Crystal, Symmetry, Case, experiment, Functional, Result
ordered Al₀.₂₅In₀.₇₅As, P4̄3m, -, -, DFT-PBE, enthalpy of formation -0.3 eV atom⁻¹
Al₆TeS₂Se₃, -, isolated sheet, -, HSE06@PBE, computed minimum direct band gap 2.759 eV
β-Ge3N4, P63/m, +2.4% uniaxial strain along [0001], -, DFT-PBE, ⟨ε_⊥⟩ -0.467 %
Hf₂Pt₃S₂Se₈, P3̄m1, -, -, r²SCAN+rVV10, mean density of states in a window of roughly ±0.4 eV centred on E_F 0.107 states/eV per atom
K2Sn2Se5, C2/c, +2% biaxial strain in the (010) plane, -, DFT-PBEsol, volume 30 Å³/atom
ordered MnSe₀.₂₅Te₀.₇₅, P4mm, ε_biax = +0.5% in the (001) plane, -, r²SCAN+rVV10, magnetic moment per atom 0.0 μB per atom
ordered InP₀.₅As₀.₅, Cm, -2% axial strain in the [100] direction, -, DFT (LDA), E(ε) − E(0) 2.653 meV/atom; uniaxial stress (tension positive) -1.619 GPa
ordered W₀.₅Mo₀.₅Te₂, P6̄m2, -, -, DFT (LDA), electron effective mass 0.46 m₀
cubic strontium titanate, Pm3̄m, ε_biax = +1.5% in the (001) plane, unstrained SrTiO3 (Pm-3m): volume = 11.91 Å³/atom (diffraction), DFT-r2SCAN, volume 12 Å³/atom
FeTaSe₄, P6̄m2, AFM stacking of FM (101̄0) layers, -, rVV10, mean density of states in a window of roughly ±0.4 eV centred on E_F 0.713 states/eV per atom; maximum atom-resolved spin moment 1.663 μB; energy relative to the ferromagnetically initialized state 49.87 meV per Fe atom
Ni₃Ag₃Sn₂, Pm, ε_biax = +1.2% in the (001) plane, -, WC, mean density of states in a window of roughly ±0.2 eV centred on E_F 0.490 states/eV per atom; E(ε) − E(0) 2.350 meV/atom; mean in-plane stress σ_∥ (positive = tensile) 1.931 GPa
nickel monosilicide, Pmmn, -1.2% axial strain in the [010] direction, -, DFT-PBEsol, mean density of states in a window of roughly ±0.2 eV centred on E_F 0.276 states/eV per atom; average v_F 5.766 10⁵ m/s; E(ε) − E(0) 0.185 meV/atom; uniaxial stress (tension positive) -0.628 GPa
CuBePI, Pmm2, at 1 GPa, -, DFT-r2SCAN, volume 20 Å³/atom
ZrSiGe₂, P3m1, -, -, PET-OMat-S (machine-learned potential), frequency of the lowest Γ-point optical mode (negative values denote imaginary frequencies) 47.07 1/cm
TaVP₂, C2, ε_biax = -1% in the (001) plane, -, PET-OMAD-S (machine-learned potential), E(ε) − E(0) 4.042 meV/atom; mean in-plane stress σ_∥ (positive = tensile) -4.631 GPa
Pt2LiIn, P4/mmm, -, -, DFT-PBEsol, frequency of the lowest Γ-point optical mode (negative values denote imaginary frequencies) 97.83 1/cm
HfZrTi₂S₈, P3m1, +4.5% biaxial (0001) strain at constant perpendicular cell length, -, optB88-vdW, E(ε) − E(0) 41.54 meV/atom; mean in-plane stress σ_∥ (positive = tensile) 6.397 GPa
InGaSeTe, -, "sheet, -1.2% biaxial strain in its plane", -, PBE0@PBE, computed minimum direct band gap 1.750 eV
silicon, C2/m, ε_biax = +0.8% in the (001) plane, -, DFT-r2SCAN, E(ε) − E(0) 1.413 meV/atom; mean in-plane stress σ_∥ (positive = tensile) 1.338 GPa
In₃Cu₅O₄, Cm, -, -, DFT-PBEsol, volume 15 Å³/atom
SnGeS2, Pmn21, -, -, rVV10, lattice constant a 3.896 angstrom; b 11.11 angstrom; unit cell dimension c 4.446 angstrom; crystallographic density D_x 4.409 g/cc; average nearest-neighbour interatomic distance 2.577 angstrom; minimum distance from S to its nearest neighbors 2.477 angstrom
CdInGaTe₄, P222, -, -, DFT-PBEsol, enthalpy of formation -0.3 eV atom⁻¹
MgZn5O6, P3m1, -, -, vdW-DF-C09, enthalpy of formation -1.8 eV atom⁻¹
RbCuVO₄, P31c, -, -, PBE+U, volume 18 Å³/atom